Computed values

AuLuOSe (space group No. 67) by rev-vdW-DF2 (remark: doubtful) → electron effective mass 0.97 mₑ
HfSn2S5Se (space group P3m1) by r²SCAN+D3(BJ) → single-crystal elastic constant C13 10.01 GPa, single-crystal elastic constant C33 30.72 GPa, single-crystal elastic constant C44 9.57 GPa, Hill-averaged Poisson ratio 0.229
Y3Co2Ga (space group P4/mmm), -0.75% biaxial strain in the (001) plane by LDA → calculated bandgap energy 0.00 eV
Hg3Pb3SeTe5 (space group No. 25) by OFR2 (remark: doubtful: it includes the strain energy of another functional's geometry) → formation energy -0.16 eV/atom
CaSnTe2 (space group No. 166), at the lattice parameters of SrSnTe2 by r²SCAN → calculated bandgap energy 1.42 eV
ordered Sc0.5Al0.5N (space group No. 141), biaxially strained by +0.75% in the (001) plane by PBEsol → V/N 10.0 Å3/atom
ordered Sr0.5Ca0.5AuGa (space group No. 164), uniaxial strain ∥ [1-100]: +0.75% by PBEsol → V/N 22.5 Å3/atom
InPd5 (space group No. 155) by r²SCAN+SOC → V/N 15.6 Å3/atom
MgIr3 (space group Imm2), -2.25% biaxial strain in the (001) plane by PBEsol → near-Fermi-level density of states (DOS, window half-width ≈ 0.2 eV) 0.452 states/eV per atom, average Fermi velocity 5.710 10⁵ m/s, strain energy 24.88 meV per atom, mean biaxial stress (tension positive) -13.02 GPa
BaZnIn3 (space group I-4m2) by HSE06 → calculated bandgap energy 0.00 eV
N2O (space group Pnma), at 4 GPa by r²SCAN+D3(BJ) (remark: without LO-TO splitting) → ω_max(Γ) 2360 cm-1
KN2P (space group No. 227) by MACE-MPA-0 (machine-learned potential) → K_0 152 GPa
HfS8Ti2V (space group No. 156) by HSE06 → calculated bandgap energy 0.21 eV
PSiTl (space group No. 160) by r²SCAN (remark: doubtful: the gap is so narrow that the bands may be crossed or inverted) → calculated bandgap energy 0.03 eV
MoRuTaV (space group No. 99), biaxially strained by +1% in the (100) plane by r²SCAN (remark: without LO-TO splitting) → ω_max(Γ) 303 cm-1
MgCu2SiS4 (space group Pmn21), +1.5% biaxial strain in the (001) plane by WC → calculated bandgap energy 1.60 eV [lab value: unstrained MgCu2SiS4 (Pmn21): band gap = 3.2 eV (powder, UV/Vis/NIR diffuse reflectance)]
ScBiS3 (space group R3c), +1.6% uniaxial strain along [1-100] by r²SCAN → V/N 24.1 Å3/atom
Ga3AlAsSb3 (space group Cm) by sX-LDA → calculated smallest valence-to-conduction band gap at the same k-point 0.631 eV
K4NiP2S8 (space group No. 2) by r²SCAN (remark: without LO-TO splitting) → ω_max(Γ) 593 cm-1
Sn2CuIn (space group P4/mmm) by PBEsol (remark: without LO-TO splitting) → ω_max(Γ) 136 cm-1
AsC2Hf4Te (space group No. 187) by r²SCAN → unit cell dimension a 3.473 Å, lattice parameter c 12.75 Å, crystallographic density D_x 11.72 g/cm^3, ⟨d_NN⟩ 2.456 Å
K6OTe2 (space group No. 225) by N12 → electron effective mass 0.27 mₑ
Al5Sr2Zn3 (space group No. 115) by HSE06 (remark: doubtful: it includes the strain energy of another functional's geometry) → formation energy -0.25 eV/atom
Be2CdZnSe4 (space group P3m1) by GAM (remark: doubtful) → static dielectric constant ε_0 10.3
Ge2STe (space group R3m), at 6 GPa by r²SCAN+rVV10 → unit cell dimension a 3.898 Å, lattice parameter c 19.26 Å, crystallographic density D_x 5.992 g/cm^3, ⟨d_NN⟩ 2.652 Å, shortest Te–neighbor distance in the first coordination shell 2.755 Å, distance from Te to its farthest first-shell neighbor 2.755 Å
CoHfNiZr (space group No. 38), biaxially strained by +1% in the (001) plane by PBEsol (remark: without LO-TO splitting) → ω_max(Γ) 221 cm-1
Br3FHRb5 (space group No. 8) by r²SCAN+SOC → formation energy -1.83 eV/atom
LaO6Sr2Ta (space group No. 148) by SevenNet-l3i5+D3(BJ) (machine-learned potential) → formation energy -3.17 eV/atom
NiAl2 (space group Cmcm) by r²SCAN → λ 0.318, electronic mean free path at T = 300 K 9.296 nm
CoGeNiSi3 (space group No. 160), uniaxial strain ∥ [0001]: -0.8% by PBEsol → near-Fermi-level density of states (DOS, window half-width ≈ 0.2 eV) 0.203 states/eV per atom, strain energy 0.610 meV per atom, uniaxial stress (tension positive) -1.670 GPa
ordered Zn2Si0.5Ge0.5O4 (space group No. 216) by WC → calculated smallest valence-to-conduction band gap at the same k-point 2.051 eV
NaPd2 (space group No. 227) by HSE06 → lowest Γ-point phonon frequency excluding acoustic modes (imaginary reported as negative) 87.65 cm-1